Simulation summary

Crystal, Symmetry, Case, Method, Remark, Result, observed
neodymium stannate(111) slab, No. 227, -, r²SCAN, may be polar, specific surface energy 1.63 J/m2, -
In2SnS4, C2/m, -, "HSE06 with spin-orbit coupling where it matters, at 300 K", -, HSE06 hole DOS mass 1.24 m0, -
Ag2Ga2Al7BS16, C2, -, HSE, -, calculated band gap Eg 2.76 eV, -
Ti2NbC2, No. 15, P in dilute solid solution, r²SCAN, -, solution energy of P on the C site -0.86 eV; ΔH_sol(P on C site) at saturation 2.14 eV; change in supercell volume on replacing one carbon atom with phosphorus 9.8 Å³, -
BaBiO(BO3), No. 62, -, r²SCAN, -, density ρ 6.46 g/cc; ΔE vs. competing phases -16 meV atom⁻¹; E_coh 5.50 eV/atom, -
GeBrF, No. 62, -, r2SCAN+rVV10, -, formation enthalpy -1.33 eV/atom, -
diindium pentatelluride(010) slab, No. 63, -, r2SCAN+rVV10, -, work function Φ 5.30 eV, -
TlCu3Te3, R-3, -, r²SCAN, -, formation enthalpy -0.14 eV/atom, -
Y7Mn8VTe8O48, No. 2, -, r2SCAN+U, -, bulk modulus K 151 GPa, -
Gd3Cu3Sb4, No. 220, anion: Sb, r²SCAN, -, hydrolysis energy (forming SbH3) -1.16 eV per H₂O, -
Hf2Zr2N3, C2/m, -, GGA-PBEsol, -, magnetization M 0.00 μB/atom, -
La2Cu5Ga3, Ibam, (021) surface, r²SCAN, -, work function Φ 3.80 eV, -
InIrO4, No. 14, -, r2SCAN+rVV10, -, shear elastic modulus 84 GPa; Young's modulus 222 GPa, -
CeSiO(041) slab, No. 63, -, r²SCAN, -, specific surface energy 0.90 J/m2, -
chalcopyrite CuBSe2, I-42d, Ge on Se's site, "r2SCAN, against HSE06's band edges", -, "acceptor CTL w.r.t. VBM 1.14 eV; deepest defect energy level (above the VBM or below the CBM, whichever is closer) 1.14 eV", -
Hf8C4N, No. 166, Ta in dilute solid solution, r²SCAN, -, ΔH_sol(Ta) 0.30 eV; enthalpy of dissolution per Ta atom at saturation 0.30 eV; volume change per Ta solute atom -3.3 Å³, -
strontium lutetium oxide, No. 63, -, "the study of doping limits (r2SCAN, against HSE06's band edges)", -, E_CBM − E_pin for n-type doping -0.27 eV; VBM-referenced Fermi energy at the hole-doping limit 0.85 eV, -
PbIn26N27, No. 216, -, r2SCANh, -, density ρ 7.05 g/cc; ΔE vs. competing phases 48 meV atom⁻¹, -
ordered W0.4Mo0.6(110) slab, No. 139, -, "learned potential, on a structure that it relaxed and DFT didn't", -, "adsorption energy of CO predicted by a machine-learned interatomic potential on its own optimized structure, with no DFT optimization -1.75 eV", -
Mg3FeO4, C2/m, -, r2SCAN+U, -, bulk modulus K 161 GPa, "Mg3FeO4 (alloy, Fm-3m): bulk modulus = 162 GPa (X-ray diffraction in a diamond anvil cell at 300 K)"
Bi4GeS7, No. 164, -, HSE, -, calculated Eg^dir 1.26 eV; calculated Eg^SOC 0.67 eV, -
ScRuB2, No. 62, -, r²SCAN, -, magnetization M 0.00 μB/atom, -
ZnZrNb2O8, P2, (111) surface, r²SCAN, -, specific surface energy 1.17 J/m2, -
zirconia, No. 60, -, r²SCAN, -, weighted surface energy of the Wulff shape 1.392 J/m2; equilibrium morphology flatness 1.06; Wulff shape elongation 1.04; sphericity of the equilibrium crystal shape 0.96; formation energy of a 5 nm nanoparticle -3.565 eV/atom, "ZrO2 (monoclinic, P21/c): mean surface energy = 3.4 J/m² (surface enthalpy, anhydrous surface, averaged over facets, calorimetry on nanoparticles)"